DFT results

compound & symmetry & case & measured & method & remark & result \\
\hline
Co2V3 & No. 123 & lattice parameters set to V3Ru2 values & - & EV93 & - & DOS within ~0.2 eV of EF 0.951 states/eV per atom; spin polarization near the Fermi level 53.15 %; maximum spin magnetic moment on a single atom 1.427 μB \\
Zn7CaO8 & No. 156 & - & - & r2SCAN+rVV10 & - & direction-averaged hole mass mh (harmonic mean) 0.709 m_e \\
Na4SrTe2F2 & P4/mmm & - & - & r2SCAN+D3(BJ) & - & direction-averaged hole mass mh (harmonic mean) 1.017 m_e \\
tetragonal CHN & - & at p = 1 GPa & - & r2SCAN+D3(BJ) & doubtful & me* 1.56 m_e \\
Rb2GeClBr3 & Immm & on the lattice of Cs2GeClBr3 & - & HSE06 hybrid DFT & - & strong-absorption edge at α = 10 × 10⁴ cm⁻¹ 2.353 eV; 589 nm refractive index 2.307; 193 nm refractive index 1.323; imaginary part of the refractive index at 193 nm 0.690 \\
NiAg2Mn2O6 & R3 & - & - & HSE06 hybrid DFT & - & volume 12 Å³ per atom \\
MnMgSi & No. 129 & -1.2% axial strain in the [001] direction & - & PET-OMat-S (machine-learned potential) & - & strain energy Es 0.983 meV/atom; stress along the uniaxial loading direction (positive for tension) -1.664 GPa \\
Ba3IrO6 & C2/m & -1.2% biaxial strain in the (010) plane & - & mBEEF & - & magnetic moment 0.3 μB/atom \\
Mn6SiGeC2 & No. 121 & (001) plane strained biaxially by +3% & - & r2SCAN meta-GGA & - & lattice constant a 5.400 Å; cell length c 8.258 Å; crystal density 6.268 g/cm3; average nearest-neighbor distance ⟨dNN⟩ 2.098 Å; shortest Si nearest-neighbour distance 2.451 Å; first-shell Si bond distance (max.) 2.700 Å \\
Sc2RuAu & Fm-3m & - & - & HSE06 hybrid DFT & - & volume 18 Å³ per atom \\
TlCu7 & No. 225 & - & - & PET-OMAD-S (machine-learned potential) & - & GH 46.31 GPa; Young's modulus (Voigt–Reuss–Hill average) 125.3 GPa; elastic stiffness c11 172.9 GPa; elastic stiffness c12 127.3 GPa; elastic stiffness c44 74.11 GPa; Voigt-Reuss-Hill Poisson ratio ν_VRH 0.353 \\
Pd3Se2 & No. 63 & lattice parameters set to Ni3Se2 values & - & GGA-PBEsol & - & average nearest-neighbor distance ⟨dNN⟩ 2.376 Å; average distance from the Pd site to its first coordination shell 2.543 Å \\
bismuth oxyiodide & - & 2D sheet, biaxially strained in plane by +2.25% & - & SevenNet-0 (machine-learned potential) & - & strain energy Es 8.137 meV/atom; mean in-plane 2D stress (positive = tensile) 2.059 N/m \\
Sn2CdNiU2 & No. 187 & - & - & SOGGA11 & doubtful & formation energy 0.2 eV atom⁻¹ \\
CdAgY2 & No. 123 & (001) plane strained biaxially by +3.6% & - & DFT-LDA & - & DOS within ~0.2 eV of EF 0.978 states/eV per atom; Fermi velocity averaged over the Fermi surface 3.003 10⁵ m/s \\
digallium pentatelluride & No. 15 & - & Ga2Te5 (I4/m): smallest direct gap 1.36 eV (film, optical absorption corrected for scattering) & rVV10 & - & computed electronic band gap 0.5 eV \\
Cu3V4YO12 & No. 204 & - & - & PET-OMat-S (machine-learned potential) & - & longitudinal sound velocity vl (polycrystalline) 7.657 km/s; shear sound speed (polycrystalline) 4.024 km/s; Debye temperature ΘD from the average sound velocity 618.4 K \\
InCuAg2S4 & No. 121 & - & - & PBEsol+DMFT & - & largest long-lived d-shell local moment in the paramagnetic state 0.027 μB; largest instantaneous d-electron local moment 0.451 μB; mass enhancement factor 1.006 \\
Cu4Sc3 & No. 139 & - & - & GGA-PBEsol & - & softest optical mode frequency at q = 0 (negative if unstable) 92.38 cm-1 \\
Hg5SSeTe3 & No. 160 & (0001) plane strained biaxially by -1.6% & - & SOGGA & - & computed electronic band gap 0.0 eV \\
FePdCo4 & No. 25 & - & - & GGA-PBEsol & doubtful & MAE (positive for easy axis) 0.006 meV/atom; K_MCA (> 0 for an easy axis) 0.091 MJ/m³ \\
Zr4Cr2IrRh & P4/mmm & - & - & PBEsol+DMFT & - & largest long-lived d-shell local moment in the paramagnetic state 0.905 μB; largest instantaneous d-electron local moment 2.182 μB; mass enhancement factor 1.592 \\
In3Zn3Ir4 & No. 10 & - & - & PET-MAD-S 1.6 (machine-learned potential) & - & GH 40.02 GPa; Young's modulus (Voigt–Reuss–Hill average) 109.6 GPa; Voigt-Reuss-Hill Poisson ratio ν_VRH 0.370; longitudinal sound velocity vl (polycrystalline) 3.962 km/s; shear sound speed (polycrystalline) 1.801 km/s; Debye temperature ΘD from the average sound velocity 232.3 K \\
ordered Cs1.5Rb0.5Se & No. 72 & - & - & LAK & doubtful: it includes the strain energy of another functional's geometry & formation energy -1.3 eV atom⁻¹ \\
Ce5P4S & No. 71 & - & - & GGA-PBEsol & - & bulk modulus B0 82 GPa \\
RhLa3S2 & No. 139 & - & - & GGA-PBEsol & - & formation energy -1.6 eV atom⁻¹ \\
RbKNaP & P63mc & - & - & GGA-PBEsol & - & computed minimum direct energy gap 0.339 eV \\
ψ-In2Au3 & - & - & - & PET-MAD-S 1.6 (machine-learned potential) & - & formation energy -0.2 eV atom⁻¹ \\
SbSO & No. 139 & - & - & rSCAN & - & DOS within ~0.2 eV of EF 0.065 states/eV per atom \\
MoNbC2 & No. 189 & - & - & HSE06 hybrid DFT & doubtful: it includes the strain energy of another functional's geometry & formation energy -0.2 eV atom⁻¹ \\
LiRb2NF6 & No. 225 & - & - & HSE06 hybrid DFT & - & me* 1.67 m_e \\
MnAlSb2O8 & No. 65 & lattice parameters set to CrMnSb2O8 values & - & HSE06 hybrid DFT & - & magnetic moment 0.3 μB/atom \\